Computed values

In<sub>2</sub>Li<sub>3</sub> in R-3m, No. 166 by LAK → formation energy per atom -0.34 eV/atom [experiment: formation enthalpy = -130.5 kJ/mol (298 K, solution calorimetry in liquid tin)]
ilmenite CdSnO3 in R-3 by PBEsol → formation energy per atom -1.51 eV/atom
ordered VSe<sub>1.5</sub>S<sub>0.5</sub>, freestanding sheet by LDA (remark: doubtful) → formation energy per atom -0.79 eV/atom
K<sub>4</sub>P<sub>2</sub>Pb in R-3m, No. 166 by PBEsol → formation energy per atom -0.10 eV/atom